Calculated properties

| Compound | Symmetry | experiment | Functional | Volume [Å³/atom] |
|---|---|---|---|---|
| potassium scandium telluride (KScTe₂) | No. 166 | - | HSE06 | 32.5 |
| gadolinium palladium boride (GdPd₇B₂) | No. 225 | - | r2SCAN | 14.9 |
| intermetallic SrPb₃ | No. 194 | SrPb3 (P4/mmm): volume = 30.84 Å³/atom (diffraction) | LDA | 29.5 |
| intermetallic CeMgPt | No. 189 | volume = 22.70 Å³/atom (diffraction) | r2SCAN | 22.6 |
| molybdenum chromium rhenium boride (MoCrReB₆) | No. 156 | - | r2SCAN | 8.7 |
| lithium manganese tin sulfide (LiMnSnS₄) | No. 91 | - | r2SCAN | 20.3 |
| YV2B6 | P6/mmm | - | PBE | 9.0 |
| Ba₃Be₂Si₂O₉ | No. 5 | - | r2SCAN | 14.5 |
| intermetallic CeFe₃Rh₁₂ | No. 166 | - | r2SCAN | 14.2 |
| cesium platinum sulfide (Cs₂Pt₃S₄) | No. 69 | volume = 26.22 Å³/atom (diffraction) | PBE | 28.7 |
| CuCo2FeS4 | C2 | - | r2SCAN | 17.9 |
| AgAsF₆ | No. 225 | - | r2SCAN | 18.1 |
| La₂SbTe | No. 166 | - | r2SCAN | 34.8 |
| manganese cobalt arsenide (MnCo₂As) | No. 63 | - | r2SCAN | 13.2 |
| SrCd2Sb2 | P-3m1 | volume = 30.04 Å³/atom (diffraction) | r2SCAN+rVV10 | 30.2 |
| cerium ruthenium boride (CeRu₂B₂) | No. 70 | CeRu2B2 (F222): volume = 14.73 Å³/atom (diffraction) | PBE | 14.7 |
| cesium silver germanide (Cs₃AgGe₄) | No. 59 | - | r2SCAN+rVV10 | 35.8 |
| BaZnSi2Te6 | P1 | - | r2SCAN+rVV10 | 32.6 |
| lithium copper oxide (LiCu₃O₃) | No. 129 | - | r2SCAN | 9.9 |
| BaFe2As2 | I4/mmm | volume = 20.43 Å³/atom (293 K, diffraction) | r2SCAN | 21.5 |
| Na4CuP2 | R-3m | - | r2SCAN | 23.8 |
| 15R-ZnS | R3m | volume = 19.85 Å³/atom (15-layer polytype, diffraction) | r2SCAN+rVV10 | 19.4 |
| barium manganese ruthenium oxide (Ba₂MnRuO₆) | No. 139 | - | r2SCAN+U | 13.0 |
| Si₄Sb | No. 166 | - | r2SCAN+rVV10 | 23.2 |
| intermetallic YbLuCd₂ | No. 225 | - | r2SCAN | 25.1 |
| PoSeS | P3m1 | - | r2SCAN+rVV10 | 27.7 |
| silver gallium sulfide (AgGaS₂) | No. 115 | AgGaS2 (I-42d): volume = 21.30 Å³/atom (diffraction) | HSE06 | 21.7 |
| perovskite LaLuO₃ | - | - | r2SCANh | 14.6 |
| Mg5Ni4O6(OH)3F3 | P3m1 | - | r2SCAN+U | 9.6 |
| bismuth platinum selenide (BiPtSe) | No. 198 | - | r2SCAN | 22.9 |
| intermetallic Ta₂W₃Re₂Ni₂ | No. 139 | - | r2SCAN | 14.8 |
| lithium gold fluoride (LiAuF₄) | No. 15 | volume = 12.22 Å³/atom (diffraction) | r2SCAN | 13.4 |